Relaxed structures from a DFT study of Ir on As's site in As2Se3 (P21/c)

They can include metastable forms and reference structures, such as a clean host or a free molecule. Learned potentials proposed many of the starting structures, and made any amorphous part.

A periodic cell (23 As, 1 Ir and 36 Se atoms, charge +2), relaxed in DD-RSH-CAM with forces of up to 0.17 eV/Å left:
60
Lattice="0 9.9959 0 0.1042 0 12.0943 12.9675 0 0.0064" pbc="T T T"
As 3.774 6.729 0.211
As 8.099 6.771 0.248
As 12.415 6.793 0.224
Se 0.115 8.844 1.201
Se 4.394 8.814 1.185
Se 8.716 8.872 1.184
Se 6.313 2.231 1.449
Se 10.621 2.258 1.384
Se 1.856 2.079 1.565
Se 2.224 5.957 1.9
Se 6.59 6.014 1.976
Se 10.878 6.057 1.963
As 1.708 8.103 2.827
As 10.366 8.247 2.814
As 5.925 8.128 2.897
As 4.87 3.176 3.173
As 9.371 3.35 3.184
As 0.3 2.951 3.297
Se 12.512 0.777 4.087
Se 4.29 1.029 4.087
Se 8.866 1.108 4.066
Se 4.558 7.046 4.611
Se 0.324 7.135 4.579
Se 8.95 7.469 4.649
Se 6.512 3.799 4.852
Se 1.899 3.695 4.962
Se 10.854 3.545 5.061
Ir 10.683 1.174 5.744
As 7.092 1.67 5.702
As 2.805 1.71 5.871
As 1.899 8.203 6.03
As 5.944 8.215 6.246
As 10.063 8.801 6.315
Se 11.079 6.795 7.099
Se 12.503 1.399 7.336
Se 8.779 2.476 7.299
Se 2.197 6.228 7.275
Se 6.604 6.159 7.257
Se 4.204 2.933 7.452
Se 4.427 9.007 7.957
Se 8.531 9.12 8.114
Se 0.639 9.349 8.055
As 3.845 6.892 8.931
As 8.147 6.896 8.943
As 12.489 7.292 8.953
As 7.147 1.817 9.199
As 2.88 1.964 9.24
As 11.227 1.495 9.557
Se 10.928 3.841 9.936
Se 6.619 4.024 10.032
Se 2.228 4.032 10.259
Se 2.503 7.906 10.671
Se 6.773 7.865 10.691
Se 11.077 8.052 10.719
Se 4.479 1.217 10.87
Se 13.051 1.122 11.033
Se 8.585 1.242 11.021
As 5.094 3.314 11.812
As 9.363 3.388 11.772
As 0.66 3.246 11.95

A periodic cell (23 As, 1 Ir and 36 Se atoms, charge +1, net moment 1 μB), relaxed in DD-RSH-CAM:
60
Lattice="0 9.9959 0 0.1042 0 12.0943 12.9675 0 0.0064" pbc="T T T"
As 3.758 6.7 0.246
As 12.443 6.743 0.276
As 8.154 6.781 0.254
Se 0.152 8.82 1.206
Se 4.405 8.787 1.192
Se 8.751 8.888 1.182
Se 6.282 2.189 1.438
Se 10.604 2.257 1.36
Se 1.822 2.064 1.551
Se 2.234 5.96 1.976
Se 6.643 6.01 1.978
Se 10.878 6.073 2.024
As 10.409 8.291 2.825
As 1.689 8.101 2.912
As 5.958 8.115 2.896
As 9.292 3.345 3.111
As 4.842 3.15 3.157
As 0.296 3.005 3.262
Se 12.507 0.867 4.113
Se 4.258 1.009 4.075
Se 8.862 1.116 4.075
Se 4.603 7.052 4.615
Se 0.248 7.189 4.641
Se 9.004 7.581 4.69
Se 6.474 3.792 4.836
Se 1.914 3.716 4.918
Se 10.759 3.673 4.966
Ir 10.696 1.349 5.745
As 7.08 1.673 5.696
As 2.754 1.701 5.843
As 1.769 8.243 6.224
As 5.965 8.223 6.256
As 10.185 8.859 6.368
Se 11.021 6.721 7.112
Se 2.317 6.156 7.234
Se 12.486 1.812 7.296
Se 8.749 2.539 7.27
Se 6.672 6.179 7.256
Se 4.169 2.893 7.433
Se 4.456 8.972 7.99
Se 0.491 9.088 8.14
Se 8.591 9.145 8.123
As 3.869 6.847 8.942
As 8.208 6.921 8.948
As 12.535 6.992 8.944
As 7.139 1.819 9.18
As 2.858 1.904 9.222
As 11.277 1.589 9.408
Se 10.884 3.887 9.951
Se 6.583 4.014 10.031
Se 2.229 3.987 10.228
Se 2.492 7.843 10.68
Se 6.809 7.855 10.7
Se 11.172 7.922 10.711
Se 4.483 1.184 10.847
Se 13.04 1.117 10.958
Se 8.584 1.238 10.984
As 5.064 3.284 11.807
As 9.328 3.375 11.765
As 0.648 3.217 11.912

A periodic cell (23 As, 1 Ir and 36 Se atoms), relaxed in DD-RSH-CAM:
60
Lattice="0 9.9959 0 0.1042 0 12.0943 12.9675 0 0.0064" pbc="T T T"
As 3.755 6.711 0.231
As 8.165 6.771 0.246
As 12.43 6.718 0.262
Se 0.152 8.802 1.178
Se 4.418 8.785 1.192
Se 8.737 8.873 1.197
Se 6.258 2.132 1.434
Se 10.607 2.212 1.374
Se 1.819 2.059 1.549
Se 2.242 5.976 1.972
Se 6.632 5.987 1.954
Se 10.871 6.079 2.025
As 10.416 8.298 2.831
As 1.662 8.108 2.916
As 5.966 8.087 2.892
As 9.273 3.282 3.108
As 0.314 3.032 3.248
As 4.843 3.101 3.168
Se 4.251 0.976 4.102
Se 8.9 1.073 4.123
Se 12.533 0.914 4.152
Se 4.601 7.057 4.619
Se 0.21 7.193 4.636
Se 9.061 7.618 4.721
Se 6.485 3.763 4.832
Se 1.965 3.743 4.865
Se 10.726 3.694 4.95
As 7.115 1.659 5.72
Ir 10.753 1.422 5.777
As 2.714 1.719 5.839
As 5.973 8.222 6.255
As 1.66 8.281 6.276
As 10.331 8.835 6.416
Se 11.002 6.599 7.117
Se 2.302 6.18 7.216
Se 12.514 2.201 7.298
Se 8.755 2.568 7.291
Se 6.694 6.184 7.251
Se 4.135 2.884 7.44
Se 4.467 8.983 7.983
Se 0.259 9.032 8.101
Se 8.661 9.147 8.109
As 3.852 6.861 8.923
As 8.254 6.922 8.927
As 12.53 6.872 8.927
As 7.163 1.818 9.184
As 2.81 1.908 9.225
As 11.357 1.679 9.3
Se 10.847 3.919 10.032
Se 6.577 3.998 10.047
Se 2.23 4.001 10.237
Se 6.835 7.843 10.677
Se 2.485 7.857 10.668
Se 11.17 7.859 10.693
Se 4.451 1.173 10.834
Se 13.058 1.135 10.924
Se 8.585 1.212 10.984
As 5.055 3.255 11.812
As 9.318 3.339 11.808
As 0.641 3.215 11.911

A periodic cell (23 As, 1 Ir and 36 Se atoms, charge -1, net moment 1 μB), relaxed in DD-RSH-CAM:
60
Lattice="0 9.9959 0 0.1042 0 12.0943 12.9675 0 0.0064" pbc="T T T"
As 8.181 6.766 0.232
As 3.764 6.723 0.254
As 12.417 6.736 0.279
Se 0.183 8.815 1.186
Se 4.431 8.788 1.22
Se 8.698 8.867 1.197
Se 6.215 2.107 1.427
Se 10.59 2.204 1.378
Se 1.786 2.094 1.556
Se 6.628 5.96 1.929
Se 2.247 5.976 1.991
Se 10.884 6.1 2.053
As 10.39 8.321 2.84
As 1.646 8.099 2.946
As 5.998 8.055 2.895
As 9.239 3.312 3.082
As 4.802 3.09 3.153
As 0.25 3.056 3.253
Se 4.198 0.971 4.094
Se 8.876 1.106 4.101
Se 12.479 0.947 4.165
Se 4.632 7.044 4.635
Se 0.177 7.185 4.661
Se 6.43 3.766 4.821
Se 9.106 7.725 4.755
Se 1.926 3.755 4.859
Se 10.663 3.812 4.901
As 7.101 1.666 5.7
Ir 10.685 1.466 5.778
As 2.661 1.726 5.829
As 6.024 8.209 6.254
As 1.627 8.261 6.31
As 10.51 8.973 6.398
Se 2.316 6.166 7.234
Se 11.033 6.294 7.233
Se 12.461 2.23 7.3
Se 8.734 2.604 7.255
Se 6.783 6.191 7.25
Se 4.095 2.866 7.437
Se 4.509 8.969 7.98
Se 0.226 8.96 8.135
Se 8.778 9.172 8.066
As 3.875 6.859 8.929
As 8.4 6.94 8.883
As 12.514 6.768 8.957
As 7.181 1.785 9.152
As 2.771 1.892 9.225
As 11.333 1.677 9.292
Se 10.791 3.913 10.028
Se 6.567 3.959 10.028
Se 2.198 3.992 10.225
Se 6.892 7.811 10.631
Se 11.158 7.843 10.709
Se 2.514 7.864 10.672
Se 4.412 1.147 10.827
Se 13.036 1.138 10.924
Se 8.574 1.178 10.968
As 5.04 3.228 11.784
As 9.295 3.306 11.814
As 0.609 3.219 11.906

A periodic cell (23 As, 1 Ir and 36 Se atoms, charge -2), relaxed in DD-RSH-CAM:
60
Lattice="0 9.9959 0 0.1042 0 12.0943 12.9675 0 0.0064" pbc="T T T"
As 9.286 3.406 0.033
As 12.326 6.7 0.04
As 3.801 6.681 0.117
As 8.191 6.806 0.131
Se 0.148 8.782 1.028
Se 4.454 8.753 1.112
Se 8.758 8.924 1.083
Se 1.784 1.878 1.389
Se 6.243 2.101 1.482
Se 10.545 1.948 1.621
Se 2.232 5.902 1.764
Se 6.696 5.968 1.844
Se 10.834 6.118 1.852
As 1.662 8.061 2.724
As 10.462 8.345 2.7
As 6.038 8.066 2.783
As 0.391 2.651 3.243
As 4.777 2.989 3.188
As 9.465 2.852 3.622
Se 0.13 0.473 4.208
Se 4.329 0.867 4.189
Se 8.304 0.872 4.271
Se 0.294 7.048 4.464
Se 4.692 7.031 4.513
Se 9.196 7.516 4.598
Se 2.028 3.618 4.772
Se 6.28 3.841 4.87
Se 11.026 2.865 5.413
As 2.734 1.648 5.864
As 6.901 1.83 5.981
As 1.817 8.165 5.978
As 6.04 8.234 6.142
As 10.327 8.948 6.296
Ir 11.948 0.765 6.489
Se 11.037 6.749 7.033
Se 2.314 6.138 7.143
Se 6.776 6.217 7.168
Se 0.163 2.734 7.489
Se 4.043 2.899 7.521
Se 8.388 2.984 7.535
Se 0.474 9.284 7.736
Se 4.491 8.984 7.848
Se 8.614 9.28 7.971
As 11.386 1.915 8.796
As 3.908 6.861 8.802
As 8.293 7.059 8.844
As 12.531 7.205 8.789
As 2.646 1.901 9.248
As 7.077 2.056 9.344
Se 2.031 3.98 10.26
Se 6.396 4.135 10.317
Se 2.558 7.859 10.552
Se 6.846 7.934 10.59
Se 11.146 8.087 10.55
Se 12.724 1.058 10.718
Se 10.929 4.372 10.669
Se 4.295 1.196 10.902
Se 8.728 1.398 10.94
As 0.403 3.07 11.853
As 4.887 3.218 11.98

A periodic cell (23 As, 1 Ir and 36 Se atoms, charge -3, net moment 1 μB), relaxed in DD-RSH-CAM:
60
Lattice="0 9.9959 0 0.1042 0 12.0943 12.9675 0 0.0064" pbc="T T T"
As 12.3 6.707 0.022
As 9.312 3.409 0.056
As 3.812 6.727 0.107
As 8.139 6.77 0.065
Se 0.071 8.774 1.067
Se 4.488 8.76 1.143
Se 8.712 8.837 1.089
Se 1.79 1.883 1.41
Se 6.255 2.075 1.487
Se 10.568 1.937 1.632
Se 2.228 5.922 1.737
Se 6.602 5.891 1.728
Se 10.798 6.01 1.777
As 1.64 8.069 2.71
As 6.122 7.984 2.775
As 10.215 8.092 2.856
As 4.81 2.979 3.203
As 0.404 2.662 3.264
As 9.481 2.81 3.645
Se 4.326 0.871 4.209
Se 0.154 0.494 4.251
Se 8.331 0.811 4.287
Se 8.829 7.056 4.438
Se 4.732 7.013 4.514
Se 0.316 7.051 4.478
Se 2.058 3.649 4.766
Se 6.333 3.815 4.879
Se 11.044 2.896 5.442
As 2.727 1.679 5.878
As 6.912 1.79 5.991
As 1.839 8.185 5.975
As 6.106 8.221 6.119
As 10.303 9.162 6.239
Ir 12.013 0.825 6.55
Se 10.951 6.895 6.959
Se 2.337 6.167 7.152
Se 6.814 6.23 7.193
Se 0.221 2.901 7.536
Se 4.066 2.923 7.526
Se 8.391 2.957 7.547
Se 0.497 9.293 7.745
Se 4.531 9.011 7.812
Se 8.622 9.387 8.014
As 12.469 7.21 8.724
As 11.448 1.954 8.777
As 3.924 6.916 8.804
As 8.347 7.146 8.822
As 2.632 1.956 9.244
As 7.1 2.028 9.376
Se 2.081 4.022 10.319
Se 6.411 4.118 10.331
Se 2.558 7.91 10.544
Se 11.136 8.103 10.531
Se 6.833 7.956 10.551
Se 12.781 1.082 10.706
Se 10.947 4.371 10.68
Se 4.275 1.192 10.9
Se 8.767 1.394 10.965
As 0.422 3.087 11.87
As 4.892 3.2 11.988

A periodic cell (23 As, 1 Ir and 36 Se atoms, charge +1, net moment 1 μB), relaxed in DD-RSH-CAM:
60
Lattice="0 9.9959 0 0.1042 0 12.0943 12.9675 0 0.0064" pbc="T T T"
As 3.826 6.693 0.209
As 8.214 6.788 0.227
As 12.507 6.762 0.244
Se 0.257 8.826 1.189
Se 4.473 8.767 1.181
Se 8.801 8.884 1.192
Se 6.192 2.11 1.448
Se 10.54 2.234 1.398
Se 1.771 2.086 1.525
Se 2.308 5.948 1.946
Se 6.7 5.988 1.939
Se 10.956 6.09 2
As 10.454 8.276 2.831
As 1.768 8.072 2.909
As 6.016 8.075 2.889
As 9.188 3.296 3.113
As 0.298 3.078 3.187
As 4.804 3.089 3.188
Se 4.191 0.963 4.112
Se 12.466 0.95 4.148
Se 8.87 1.095 4.175
Se 4.661 7.021 4.607
Se 0.292 7.179 4.619
Se 9.102 7.533 4.695
Se 1.843 3.707 4.909
Se 6.439 3.761 4.857
Se 10.673 3.753 4.934
Ir 10.808 1.482 5.7
As 2.66 1.672 5.848
As 7.072 1.68 5.785
As 6.021 8.194 6.247
As 1.768 8.222 6.265
As 10.373 8.736 6.387
Se 11.085 6.553 7.123
Se 2.37 6.126 7.224
Se 6.758 6.162 7.244
Se 12.394 2.41 7.335
Se 8.637 2.639 7.385
Se 4.056 2.838 7.451
Se 4.518 8.958 7.975
Se 0.373 9.036 8.067
Se 8.731 9.132 8.085
As 3.928 6.834 8.92
As 8.299 6.92 8.926
As 12.618 6.916 8.933
As 7.063 1.818 9.211
As 2.709 1.883 9.24
As 11.258 1.663 9.304
Se 10.74 3.893 10.049
Se 6.479 3.991 10.076
Se 2.146 3.999 10.212
Se 2.553 7.842 10.653
Se 6.881 7.859 10.663
Se 11.243 7.903 10.679
Se 12.963 1.126 10.924
Se 4.334 1.152 10.865
Se 8.506 1.183 10.994
As 4.968 3.233 11.834
As 9.214 3.315 11.82
As 0.562 3.224 11.875

A periodic cell (23 As, 1 Ir and 36 Se atoms, charge +4), relaxed in DD-RSH-CAM with forces of up to 0.12 eV/Å left:
60
Lattice="0 9.9959 0 0.1042 0 12.0943 12.9675 0 0.0064" pbc="T T T"
As 3.796 6.779 0.17
As 8.084 6.79 0.217
As 12.402 6.816 0.179
Se 10.611 2.255 1.229
Se 0.141 8.831 1.191
Se 4.405 8.848 1.183
Se 8.704 8.872 1.17
Se 6.33 2.273 1.611
Se 1.559 2.494 1.591
Se 2.267 5.951 1.839
Se 6.57 6.004 1.942
Se 10.862 6.041 1.905
As 1.762 8.069 2.783
As 10.349 8.215 2.791
As 5.921 8.115 2.886
As 9.407 3.252 3.05
As 4.92 3.212 3.367
As 0.318 2.481 3.616
Se 8.992 1.006 3.933
Se 12.679 0.307 4.191
Se 4.279 1.032 4.173
Se 0.414 7.014 4.533
Se 4.556 7.017 4.615
Se 8.929 7.487 4.638
Se 11.231 3.361 4.737
Se 6.64 3.731 4.962
Se 1.776 3.577 5.13
Ir 10.812 1.071 5.639
As 7.284 1.574 5.666
As 2.834 1.598 5.995
As 1.998 8.076 5.964
As 5.955 8.219 6.23
As 10.005 8.827 6.326
Se 9.093 2.381 7.022
Se 11.077 6.86 7.075
Se 2.239 6.179 7.309
Se 6.621 6.19 7.276
Se 12.475 1.323 7.424
Se 4.098 2.995 7.542
Se 4.419 9.05 7.92
Se 8.487 9.214 8.114
Se 0.672 9.317 8.065
As 3.88 6.955 8.948
As 8.172 6.98 8.933
As 12.491 7.306 8.94
As 2.834 2.012 9.338
As 6.756 2 9.407
As 11.073 1.414 9.527
Se 10.823 3.792 9.842
Se 6.446 4.236 10.259
Se 2.196 4.043 10.406
Se 6.771 7.926 10.676
Se 2.51 7.971 10.661
Se 11.083 8.102 10.704
Se 4.724 1.313 10.812
Se 12.908 1.136 11.047
Se 8.367 1.279 11.045
As 9.27 3.415 11.683
As 0.295 3.362 11.799
As 5.07 3.411 12.075

A periodic cell (23 As, 1 Ir and 36 Se atoms, charge +2, net moment 2 μB), relaxed in DD-RSH-CAM with forces of up to 0.15 eV/Å left:
60
Lattice="0 9.9959 0 0.1042 0 12.0943 12.9675 0 0.0064" pbc="T T T"
As 3.753 6.701 0.24
As 8.142 6.788 0.245
As 12.443 6.762 0.265
Se 0.158 8.823 1.221
Se 4.395 8.788 1.188
Se 8.745 8.889 1.181
Se 10.624 2.299 1.327
Se 1.756 2.162 1.543
Se 6.304 2.209 1.455
Se 2.229 5.95 1.967
Se 6.638 6.011 1.972
Se 10.874 6.071 2.011
As 10.395 8.281 2.824
As 1.706 8.082 2.913
As 5.947 8.113 2.893
As 9.311 3.332 3.078
As 4.867 3.179 3.173
As 0.255 2.836 3.377
Se 8.892 1.102 4.042
Se 4.25 1.031 4.065
Se 12.544 0.701 4.171
Se 4.597 7.042 4.612
Se 0.252 7.174 4.64
Se 8.981 7.589 4.69
Se 6.503 3.788 4.848
Se 10.915 3.605 4.887
Se 1.832 3.683 4.971
Ir 10.728 1.318 5.722
As 7.112 1.659 5.676
As 2.773 1.678 5.86
As 1.78 8.227 6.218
As 5.952 8.224 6.25
As 10.141 8.863 6.381
Se 11.02 6.752 7.115
Se 8.8 2.528 7.211
Se 2.302 6.146 7.244
Se 12.491 1.779 7.329
Se 6.666 6.189 7.258
Se 4.162 2.905 7.439
Se 4.437 8.975 7.982
Se 0.514 9.097 8.146
Se 8.556 9.167 8.133
As 3.864 6.851 8.944
As 8.197 6.938 8.951
As 12.53 7.014 8.952
As 2.883 1.908 9.243
As 7.109 1.852 9.204
As 11.234 1.576 9.41
Se 10.863 3.89 9.92
Se 6.612 4.066 10.05
Se 2.241 3.984 10.256
Se 2.483 7.848 10.679
Se 6.791 7.865 10.699
Se 11.17 7.955 10.714
Se 4.597 1.216 10.805
Se 12.99 1.124 10.979
Se 8.558 1.25 10.99
As 9.308 3.407 11.732
As 5.103 3.326 11.825
As 0.571 3.261 11.865

A periodic cell (23 As, 1 Ir and 36 Se atoms, charge -2), relaxed in DD-RSH-CAM with forces of up to 0.11 eV/Å left:
60
Lattice="0 9.9959 0 0.1042 0 12.0943 12.9675 0 0.0064" pbc="T T T"
As 8.127 6.755 0.033
As 12.399 6.764 0.014
As 3.832 6.741 0.088
Se 0.119 8.79 1.078
Se 4.514 8.765 1.132
Se 8.739 8.796 1.078
Se 1.784 1.913 1.497
Se 6.247 2.052 1.516
Se 10.567 1.92 1.597
Se 2.258 5.934 1.739
Se 6.604 5.879 1.709
Se 10.881 5.936 1.703
As 1.696 8.062 2.725
As 6.127 7.971 2.769
As 10.246 7.992 2.805
As 4.815 2.997 3.225
As 0.363 2.735 3.342
As 9.431 2.812 3.595
Se 4.287 0.898 4.238
Se 0.126 0.557 4.308
Se 8.305 0.806 4.253
Se 8.86 6.998 4.407
Se 4.714 7.011 4.497
Se 0.337 7.079 4.48
Se 2.023 3.694 4.836
Se 6.342 3.824 4.889
Se 10.977 2.915 5.41
As 2.719 1.714 5.921
As 6.922 1.786 5.983
As 1.827 8.244 5.99
As 6.086 8.226 6.1
As 10.264 9.105 6.166
Ir 11.917 0.865 6.527
Se 10.975 6.882 6.94
Se 2.316 6.219 7.152
Se 6.803 6.235 7.169
Se 0.126 2.911 7.583
Se 4.074 2.957 7.553
Se 8.381 2.965 7.553
Se 0.43 9.349 7.744
Se 4.542 9.032 7.805
Se 8.636 9.376 7.959
As 12.494 7.236 8.705
As 3.924 6.938 8.793
As 8.343 7.14 8.786
As 11.482 2.02 9.025
As 2.67 1.97 9.279
As 7.059 2.011 9.341
Se 6.441 4.096 10.342
Se 2.117 4.032 10.363
Se 10.841 4.164 10.406
Se 2.575 7.938 10.54
Se 6.843 7.963 10.522
Se 11.153 8.085 10.53
Se 12.851 1.107 10.839
Se 4.286 1.188 10.927
Se 8.696 1.28 10.942
As 0.518 3.116 11.968
As 4.919 3.2 12.007
As 9.377 3.28 12.072

A periodic cell (24 As and 36 Se atoms), relaxed in HSE06 with forces of up to 0.28 eV/Å left:
60
Lattice="0 9.9959 0 0.1042 0 12.0943 12.9675 0 0.0064" pbc="T T T"
As 3.819 6.775 0.142
As 8.147 6.812 0.143
As 12.465 6.771 0.154
Se 0.162 8.822 1.159
Se 4.449 8.825 1.172
Se 8.787 8.859 1.173
Se 1.932 2.071 1.438
Se 6.253 2.099 1.448
Se 10.556 2.117 1.439
Se 2.301 5.963 1.849
Se 6.625 5.995 1.844
Se 10.936 6.001 1.862
As 1.707 8.063 2.842
As 6.027 8.091 2.84
As 10.356 8.112 2.842
As 0.54 3.076 3.16
As 4.85 3.084 3.166
As 9.186 3.106 3.179
Se 4.268 0.976 4.153
Se 8.58 1.006 4.164
Se 12.902 0.979 4.159
Se 0.319 7.061 4.56
Se 4.66 7.08 4.571
Se 8.983 7.122 4.572
Se 2.095 3.82 4.838
Se 6.399 3.84 4.847
Se 10.765 3.852 4.84
As 2.746 1.772 5.861
As 7.063 1.795 5.88
As 11.389 1.796 5.866
As 1.704 8.232 6.191
As 6.037 8.267 6.195
As 10.4 8.261 6.209
Se 2.378 6.187 7.212
Se 6.712 6.222 7.217
Se 10.948 6.204 7.22
Se 4.144 2.941 7.48
Se 8.461 2.984 7.491
Se 12.792 2.961 7.488
Se 0.187 9.02 7.91
Se 4.506 9.061 7.897
Se 8.862 9.104 7.911
As 12.54 6.916 8.888
As 3.932 6.952 8.883
As 8.252 7.002 8.897
As 2.773 1.94 9.214
As 7.08 1.982 9.221
As 11.403 1.972 9.221
Se 2.175 4.04 10.197
Se 6.479 4.085 10.202
Se 10.817 4.079 10.205
Se 2.536 7.939 10.606
Se 6.859 7.995 10.621
Se 11.193 7.953 10.62
Se 4.341 1.211 10.892
Se 8.638 1.243 10.9
Se 12.959 1.216 10.897
As 0.66 3.258 11.913
As 4.968 3.268 11.912
As 9.281 3.299 11.909

A periodic cell (24 As and 36 Se atoms), relaxed in DD-RSH-CAM with forces of up to 0.29 eV/Å left:
60
Lattice="0 9.9959 0 0.1042 0 12.0943 12.9675 0 0.0064" pbc="T T T"
As 3.821 6.774 0.146
As 8.15 6.814 0.145
As 12.468 6.774 0.156
Se 0.167 8.821 1.163
Se 4.451 8.824 1.175
Se 8.787 8.859 1.179
Se 1.93 2.067 1.44
Se 10.551 2.117 1.443
Se 6.251 2.096 1.452
Se 2.301 5.961 1.849
Se 6.63 5.996 1.845
Se 10.938 6.003 1.863
As 1.71 8.06 2.845
As 6.025 8.088 2.843
As 10.359 8.112 2.844
As 0.539 3.074 3.161
As 4.846 3.083 3.169
As 9.182 3.114 3.18
Se 4.265 0.972 4.152
Se 8.579 1.007 4.161
Se 12.898 0.981 4.163
Se 0.322 7.055 4.56
Se 4.664 7.073 4.573
Se 8.989 7.117 4.574
Se 2.092 3.819 4.839
Se 10.765 3.851 4.841
Se 6.392 3.837 4.851
As 2.746 1.772 5.86
As 7.065 1.793 5.878
As 11.383 1.794 5.869
As 1.707 8.226 6.193
As 6.038 8.26 6.197
As 10.403 8.259 6.212
Se 2.38 6.182 7.215
Se 6.713 6.218 7.222
Se 10.95 6.202 7.222
Se 4.138 2.939 7.487
Se 8.457 2.98 7.494
Se 12.788 2.961 7.488
Se 0.189 9.016 7.911
Se 4.507 9.056 7.898
Se 8.862 9.1 7.913
As 3.933 6.948 8.886
As 12.542 6.912 8.891
As 8.252 7 8.901
As 2.773 1.932 9.22
As 7.081 1.98 9.226
As 11.4 1.966 9.225
Se 2.177 4.035 10.198
Se 6.477 4.084 10.203
Se 10.813 4.072 10.209
Se 2.539 7.938 10.609
Se 6.86 7.996 10.623
Se 11.199 7.955 10.621
Se 4.345 1.208 10.893
Se 8.636 1.236 10.906
Se 12.955 1.211 10.9
As 0.662 3.253 11.912
As 4.969 3.265 11.914
As 9.275 3.294 11.912

A periodic cell (23 As, 1 Ir and 36 Se atoms, charge -2), relaxed in r2SCAN+rVV10 with forces of up to 0.18 eV/Å left:
60
Lattice="0 9.9959 0 0.1042 0 12.0943 12.9675 0 0.0064" pbc="T T T"
As 9.281 3.408 0.024
As 12.327 6.672 0.031
As 3.808 6.674 0.107
As 8.191 6.803 0.128
Se 0.153 8.782 1.021
Se 4.463 8.759 1.111
Se 8.769 8.933 1.084
Se 1.812 1.882 1.387
Se 6.271 2.08 1.481
Se 10.564 1.933 1.609
Se 2.243 5.867 1.767
Se 6.706 5.935 1.857
Se 10.842 6.086 1.869
As 1.671 8.047 2.725
As 10.472 8.333 2.717
As 6.051 8.055 2.793
As 0.385 2.677 3.228
As 4.769 2.978 3.174
As 9.447 2.853 3.599
Se 0.129 0.474 4.192
Se 4.319 0.84 4.177
Se 8.293 0.855 4.25
Se 0.281 7.023 4.467
Se 4.677 7.009 4.515
Se 9.18 7.484 4.602
Se 2.032 3.641 4.771
Se 6.27 3.848 4.87
Se 11.008 2.895 5.405
As 2.735 1.657 5.87
As 6.897 1.823 5.985
As 1.835 8.151 5.966
As 6.043 8.239 6.14
As 10.332 8.97 6.304
Ir 11.955 0.774 6.486
Se 2.331 6.112 7.139
Se 11.049 6.737 7.052
Se 6.778 6.202 7.164
Se 0.153 2.775 7.513
Se 4.065 2.925 7.522
Se 8.396 3.018 7.53
Se 0.476 9.287 7.742
Se 4.495 9.02 7.86
Se 8.617 9.289 7.996
As 11.349 1.903 8.787
As 3.915 6.872 8.809
As 12.552 7.165 8.816
As 8.288 7.053 8.861
As 2.642 1.919 9.247
As 7.065 2.067 9.334
Se 2.029 4.02 10.254
Se 6.391 4.165 10.307
Se 11.13 8.093 10.548
Se 10.916 4.374 10.632
Se 2.541 7.883 10.557
Se 6.823 7.958 10.6
Se 12.712 1.067 10.726
Se 4.295 1.187 10.911
Se 8.714 1.382 10.936
As 0.401 3.092 11.862
As 4.889 3.223 11.991

A periodic cell (23 As, 1 Ir and 36 Se atoms, charge -3, atomic moments summing to 0.7 μB), relaxed in r2SCAN+rVV10 with forces of up to 0.17 eV/Å left:
60
Lattice="0 9.9959 0 0.1042 0 12.0943 12.9675 0 0.0064" pbc="T T T"
As 9.314 3.408 0.033
As 12.299 6.68 0.018
As 3.814 6.72 0.098
As 8.143 6.774 0.076
Se 0.086 8.772 1.061
Se 4.489 8.77 1.136
Se 8.728 8.852 1.111
Se 1.816 1.896 1.404
Se 6.288 2.056 1.484
Se 10.591 1.918 1.616
Se 2.235 5.881 1.742
Se 6.602 5.863 1.742
Se 10.826 5.969 1.815
As 1.651 8.053 2.709
As 6.124 7.975 2.785
As 10.236 8.07 2.892
As 0.41 2.705 3.247
As 4.802 2.974 3.184
As 9.469 2.818 3.614
Se 0.145 0.514 4.236
Se 4.32 0.85 4.199
Se 8.329 0.797 4.261
Se 8.829 7.001 4.448
Se 0.298 7.018 4.476
Se 4.705 6.993 4.517
Se 2.073 3.692 4.767
Se 6.318 3.832 4.879
Se 11.03 2.94 5.43
As 2.728 1.701 5.884
As 6.91 1.793 5.988
As 1.853 8.155 5.958
As 6.105 8.216 6.119
As 10.314 9.169 6.236
Ir 11.999 0.833 6.544
Se 10.958 6.836 6.966
Se 2.361 6.135 7.151
Se 6.794 6.206 7.201
Se 4.095 2.953 7.53
Se 8.402 2.987 7.539
Se 0.19 2.963 7.576
Se 0.525 9.313 7.747
Se 4.525 9.039 7.824
Se 8.62 9.382 8.032
As 12.47 7.174 8.729
As 11.409 1.938 8.78
As 3.933 6.922 8.822
As 8.343 7.125 8.837
As 2.624 1.982 9.242
As 7.079 2.039 9.36
Se 2.096 4.072 10.322
Se 6.41 4.151 10.317
Se 2.525 7.928 10.549
Se 11.121 8.1 10.531
Se 10.931 4.375 10.625
Se 6.816 7.978 10.566
Se 12.778 1.085 10.722
Se 4.278 1.185 10.906
Se 8.742 1.375 10.956
As 0.421 3.113 11.871
As 4.896 3.207 11.994
